| Crystal | Symmetry | System | Functional | Remark | Result | observed |
|---|---|---|---|---|---|---|
| TiCuAl3 | #156 | - | PBEsol | - | product of resistivity and electron mean free path in the ab plane 17.19 10⁻¹⁶ Ω m²; ρλ along the c-axis 6.942 10⁻¹⁶ Ω m²; polycrystalline Poisson's ratio ν (Hill average) 0.290; polycrystalline longitudinal elastic wave velocity vl 6.527 km s⁻¹; transverse acoustic velocity vT in polycrystalline form 3.552 km s⁻¹; elastic Debye temperature θD 466.1 K | - |
| Pt4Sn | #87 | - | HSE06 | - | calculated energy band gap 0.0 eV | - |
| PbGe2 | #164 | - | PET-MAD-S 1.6 (machine-learned potential) | - | elastic constant C44 18.12 GPa; polycrystalline Poisson's ratio ν (Hill average) 0.304; polycrystalline longitudinal elastic wave velocity vl 3.386 km s⁻¹; transverse acoustic velocity vT in polycrystalline form 1.797 km s⁻¹; elastic Debye temperature θD 194.3 K | - |
| PbFCl-type BaFI | - | - | r2SCAN | - | lowest ω_opt(Γ) (< 0 if imaginary) 65.73 1/cm; average lattice thermal conductivity at 300 K 1.772 W/(m·K); lattice thermal conductivity perpendicular to the c axis at 300 K 2.085 W/(m·K); κL,c(300 K) 1.145 W/(m·K); mean κ_lat of the monoisotopic crystal at T = 300 K 1.773 W/(m·K) | - |
| CuAgHgI4 | I-4 | - | PBEsol | - | calculated energy band gap 0.7 eV | - |
| CdNbCu4 | #216 | - | PET-OMat-S (machine-learned potential) | - | B0 127 GPa | - |
| BaScSn | P4/nmm | - | r2SCAN | - | unit-cell parameter a 5.042 Å; c lattice constant 8.085 Å; mass per unit volume 4.863 g/cm³; avg. NN distance rNN 3.228 Å | - |
| Sc2TaZn6 | #191 | - | PBEsol+SOC | - | DOS near EF (about ±0.2 eV) 0.556 states/eV per atom | - |
| ZnCd5S4Se2 | Cm | - | HLE17 | - | conduction-band effective mass 0.19 m_0 | - |
| 3R-WS2 | R3m | -1.6% uniaxial strain along [1-100] | optB88-vdW | without LO-TO splitting | highest phonon wavenumber at q = 0 (without LO–TO splitting) 427 1/cm | unstrained WS2 (P63/mmc): highest zone-centre phonon = 438.3 cm⁻¹ (powder, 300 K, infrared reflectance) |
| AlLa | #221 | on the lattice of MgLa | r2SCAN | - | electrical resistivity at 300 K 32 uOhm cm | - |
| Ni3Cu2Ga | #10 | - | HSEsol | - | calculated energy band gap 0.0 eV | - |